With r2SCAN+D3(BJ), we obtain for Ge₃Ga₃Sb₃SeS₂ [P31m] a calculated band gap of 0.67 eV.
With DFT-HSE06, we obtain for Li₂SrPbP₂ (lithium strontium lead phosphide) [P3̄m1] a calculated band gap of 0.59 eV.
With DFT-HSE06, we obtain for the La-Rh-Zn compound LaRh₂Zn₄ [I4/mmm] a calculated band gap of 0.00 eV.
With DFT-r2SCAN, we obtain for LiScIrP [F-43m] a calculated band gap of 0.35 eV.
Calculations on Ba₂Sb (barium antimonide) [I4/mmm] with DFT-r2SCAN yield a calculated band gap of 0.00 eV.
Measurements on unstrained VB (Cmcm) find a band gap of 0 eV (metallic, no gap). With HISS, we obtain for CrB-type vanadium monoboride [Cmcm] (uniaxial [010] strain of -0.8%) a calculated band gap of 0.00 eV.
Calculations on AuAgIn4 [P2/m] (on the lattice of AuAgSn4) with DFT-r2SCAN yield a calculated band gap of 0.00 eV.
With HLE16, we obtain for SnPb₂STe₂ [P3m1] (under an applied pressure of 6 GPa) a calculated band gap of 0.88 eV.
Calculations on InAl₄Sb₅ (indium aluminum antimonide) [I4̄] with DFT-r2SCAN yield a calculated band gap of 1.47 eV.
Calculations on SrHfF₆ (strontium hafnium fluoride) [R3̄m] (keeping the SrTiF₆ lattice) with r2SCAN+rVV10 yield a calculated band gap of 7.86 eV.
With DFT-HSE06, we obtain for the Mo-Cr compound MoCr₇ [I4/mmm] (under biaxial strain of -2% in the (001) plane) a calculated band gap of 0.00 eV.
Calculations on Ba₄AsBr₄Cl [Immm] with DFT-PBEsol yield a calculated band gap of 1.44 eV.
Calculations on In3NAsSb [P3m1] (+1% uniaxial strain along [1-100], other dimensions held) with DFT-r2SCAN yield a calculated band gap of 0.00 eV.
With DFT-r2SCAN, we obtain for the Ni-Pt-Al compound Ni₃PtAl₄ [Pmmm] (keeping the Ru₃PtAl₄ lattice) a calculated band gap of 0.00 eV.
With DFT (LDA), we obtain for the Mg-Nb-Cu-Ni compound MgNbCuNi [F4̄3m] a calculated band gap of 0.00 eV.
Calculations on MgIn2SeS3 [P1] (+2.4% uniaxial strain along [100]) with r2SCAN0+SOC yield a calculated band gap of 3.62 eV.
In the lab, CdAl2S4 (tetragonal, I-4) shows a band gap of 4.2 eV (approximate). Calculations on CdAl2S4 [I4/m] with N12-SX yield a calculated band gap of 3.02 eV.
With r2SCAN+D3(BJ)-ATM, we obtain for Zn₅MgS₃Se₃ [P3m1] a calculated band gap of 2.24 eV.
In the lab, unstrained GeO2 (rutile, P42/mnm) shows a band gap of 4.6 eV (single crystal, spectroscopic ellipsometry). With DFT-HSE06, we obtain for argutite (germania) (shear strain of +4.5% between the [001] and [100] directions) a calculated band gap of 3.83 eV.
With HSEsol, we obtain for GaIn₂AsSb₂ [P3m1] (under biaxial strain of -1.5% in the (0001) plane) a calculated band gap of 0.00 eV.
As measured, unstrained BiNbO4 (phase not stated) has a band gap of 2.6 eV. With DFT-HSE06, we obtain for BiNbO₄ (bismuth niobate) [Cmc2₁] (+2% equibiaxial strain in (001), other strain components zero) a calculated band gap of 3.58 eV.
With vdW-DF2, we obtain for In6P5As [C222] a calculated band gap of 0.20 eV.
With HISS+SOC, we obtain for the Cu-Pd-Sn compound CuPd₂Sn [Fm3̄m] a calculated band gap of 0.00 eV.
Calculations on Cs2SrSnCl6 [Fm-3m] with PBEsol+U yield a calculated band gap of 3.45 eV.